Computed values

With GGA-PBE, we obtain for rock salt PbSe a calculated band gap of 0.43 eV. As measured, it has a band gap of 0.28 eV (cubic).
Calculations on zinc blende BeS (+1.5% [111] uniaxial strain) with r2SCAN0 yield a calculated band gap of 4.99 eV. Experimentally, unstrained BeS (F-43m) has a band gap of 5.5 eV.
Calculations on half-Heusler NiSbSc (+1% biaxial (111) strain at constant perpendicular cell length) with HSE yield a calculated band gap of 0.36 eV. When unstrained NiSbSc (F-43m) is measured, the band gap is 0.38 eV (Arrhenius fit of resistivity).
With GGA-PBE, we obtain for Zr2InN (space group P63/mmc) a calculated band gap of 0.00 eV.
Calculations on B1 SeSr (under uniaxial strain of +1.5% in the [001] direction, other dimensions fixed) with GGA-PBEsol yield a calculated band gap of 2.06 eV. Experimentally, unstrained SeSr (NaCl structure, Fm-3m) has a band gap of 3.81 eV (2 K, indirect, X-Gamma).
Calculations on AlBaGeH (space group P3m1) with PBE+D3(BJ) yield a calculated band gap of 0.70 eV.
With LDA, we obtain for OsSi (space group Pm-3m) a calculated band gap of 0.00 eV. Experimentally, OsSi (cubic FeSi type, P213) has a band gap of 0.34 eV (300 K).
With r²SCAN, we obtain for rock-salt NbC (space group Fm-3m) (at 7.5 GPa) a calculated band gap of 0.00 eV. When NbC (NaCl type, Fm-3m) at ambient pressure is measured, the band gap is 0 eV (a metal, no gap).
Calculations on diamond cubic Si with r²SCAN yield a calculated band gap of 0.78 eV. In experiments on it, the band gap is 1.1 eV (diamond cubic).
Calculations on β-cristobalite O2Si (space group I-42d) (under biaxial strain of -3% in the (001) plane) with HSE06@PBE yield a calculated band gap of 7.89 eV. In experiments on unstrained O2Si (quartz, P3121), the band gap is 9.0 eV (approximate).
Calculations on cubic BP (sheared by +3.38% between the [110] and [001] axes) with GW (G0W0@PBE) yield a calculated band gap of 1.69 eV. In the lab, unstrained BP (zincblende, F-43m) shows a band gap of 2.1 eV (300 K).
Calculations on Sb2SrZn2 (space group P-3m1) (at the lattice parameters of CaZn2Sb2) with WC yield a calculated band gap of 0.00 eV. In experiments on unstrained Sb2SrZn2 (P-3m1), the band gap is 0.27 eV (polycrystal, thermal gap from the Seebeck maximum).
Calculations on VZr (space group Pm-3m) with GGA-PBE yield a calculated band gap of 0.00 eV.
With GGA-PBE, we obtain for B1 FK (+3% biaxial (001) strain at constant perpendicular cell length) a calculated band gap of 5.94 eV. In the lab, unstrained FK (Fm-3m) shows a band gap of 10.8 eV.
With HSE06@PBE, we obtain for RbBiS2 (space group R-3m) a calculated band gap of 2.04 eV. In the lab, RbBiS2 (R-3m) shows a band gap of 1.36 eV (300 K, thermal gap).
Calculations on As2BGa (space group R3m) with AM05 yield a calculated band gap of 0.32 eV.
With HSE06@PBE, we obtain for AlGa2Sb3 (space group P3m1) a calculated band gap of 0.90 eV.
With GW (G0W0@PBE), we obtain for antifluorite Na2O (pressurized to 7.5 GPa) a calculated band gap of 4.50 eV.
With HSE06@PBE, we obtain for BeS2Zn (space group R3m) a calculated band gap of 3.89 eV.
With vdW-DF-C09, we obtain for C15 Mo2Zr (pressurized to 10 GPa) a calculated band gap of 0.00 eV. Experimentally, Mo2Zr (Laves, Fd-3m) at ambient pressure has a band gap of 0 eV (a metal, no gap).
Calculations on CuS2Sc (space group P3m1) (+1.6% [0001] uniaxial strain) with GW (G0W0@PBE) yield a calculated band gap of 1.68 eV. In experiments on unstrained CuS2Sc (P3m1), the band gap is 2.05 eV (powder, diffuse reflection spectroscopy).
Calculations on Al3As2P (space group P3m1) with GW (G0W0@PBE) yield a calculated band gap of 1.98 eV.
With HSE06@PBE, we obtain for vacancy-ordered double perovskite Cl6Cs2Sn a calculated band gap of 4.04 eV. In experiments on it, the optical gap is 4.89 eV (powder, diffuse reflectance).
Calculations on NTiZr (space group Pmn2_1) with GGA-PBE yield a calculated band gap of 0.00 eV.
Calculations on zinc blende BN (under biaxial strain of +3% in the (001) plane) with r²SCAN yield a calculated band gap of 4.22 eV. In experiments on unstrained BN (cubic, F-43m), the band gap is 6.1 eV.
With B3LYP, we obtain for 3R-CuInO2 a calculated band gap of 2.13 eV.
Calculations on Ag2Y (space group I4/mmm) (at the lattice parameters of ScAg2) with GGA-PBEsol yield a calculated band gap of 0.00 eV.
Calculations on rock salt ClNa (pressurized to 2 GPa) with GW (G0W0@PBE) yield a calculated band gap of 8.33 eV. Experimentally, ClNa (Fm-3m) at ambient pressure has a band gap of 8.75 eV (at an uncertain temperature).
Calculations on Al2As3Ga (space group P3m1) with HSE06@PBE yield a calculated band gap of 1.89 eV.
With GGA-PBE, we obtain for rock salt PbTe a calculated band gap of 0.83 eV. In experiments on PbTe (Fm-3m), the band gap is 0.31 eV (cubic, 298 K).
Calculations on NaInSe2 (space group R-3m) (-3.6% biaxial strain in the (0001) plane) with LDA yield a calculated band gap of 0.71 eV.
Calculations on As2K4Zn (space group R-3m) (pressurized to 0.5 GPa) with r²SCAN yield a calculated band gap of 1.19 eV.